CTGS (Ca3Ga3O14Si2Ta) was studied in r2SCAN, where its B0 equals 113 GPa.
Within PBE+D3, Nd3Te4 (space group I-43d) is found to have an average volume per atom of 29.8 Å3/atom. In experiments on it, the volume is 29.95 Å³/atom (diffraction).
Within optB88-vdW, CuF (space group F-43m) is found to have an average volume per atom of 14.2 Å3/atom.
Within SCAN, B6Nd (space group Pm-3m, no. 221) is found to have an elastic stiffness c33 of 492 GPa, an elastic stiffness c44 of 72.5 GPa and an elastic stiffness c66 of 72.5 GPa. As measured, it has a C44 of 59 GPa (single crystal, 200 K, ultrasonic).
Within r²SCAN+D4, ScNi2 (space group Fd-3m) is found to have an enthalpy of formation of -0.49 eV per atom. In experiments on it, the formation enthalpy is -129 kJ/mol (powder, direct synthesis calorimetry).
BaH2 (space group Pnma) was studied in r2SCAN, where its enthalpy of formation equals -0.64 eV per atom. Measurements on BaH2 (Pnma) find a formation enthalpy of -40.9 kcal/mol (298 K).
Within r2SCAN, xenotime O4PTm is found to have a frequency of the highest optical mode at Γ with LO–TO splitting of 1192 cm⁻¹.
Ti2AlC MAX phase (space group P63/mmc) was studied in RPBE (remark: the same as without the splitting, since it is a metal in RPBE), where its frequency of the highest optical mode at Γ with LO–TO splitting equals 628 cm⁻¹.